DFT results

Calculations on Pb₃Si₃N₈ (R3) with PET-OMat-S (machine-learned potential) yield a volume of 13.2 Å³/atom. Calculations on GeSi₅C₅Sn (R3) ((0001) in-plane biaxial strain of +1%) with PBEsol yield an electron effective mass of 0.33 m_e. Calculations on ordered BaHf₀.₅Zr₀.₅P₂ (P4mm) with PBEsol yield a volume of 27.6 Å³/atom. With LDA, we obtain for SbTaBi₂F₂ (P6̄m2) a density of states within about 0.2 eV of the Fermi level of 0.384 states/eV per atom. Calculations on In5PAs2Sb2 (Cm) (-3.6% biaxial strain in the (010) plane, other dimensions held) with HSE03 yield a computed band gap of 0.65 eV. Calculations on zinc-blende GaAs (F-43m) (-3% biaxial strain in the (001) plane, other dimensions held) with MACE-MPA-0 (machine-learned potential) yield a lowest optical phonon at the zone centre (negative if imaginary) of 266.1 cm⁻¹. With PBEsol, we obtain for MgAg (R-3m) a volume of 18.1 Å³/atom. In the lab, MgAg (Pm-3m) shows a volume of 18.16 Å³/atom (diffraction). Calculations on ordered Hg₀.₅Zn₀.₅Se (R3m) ((0001) in-plane biaxial strain of +2%) with PET-OMat-S (machine-learned potential) yield a volume of 27.8 Å³/atom.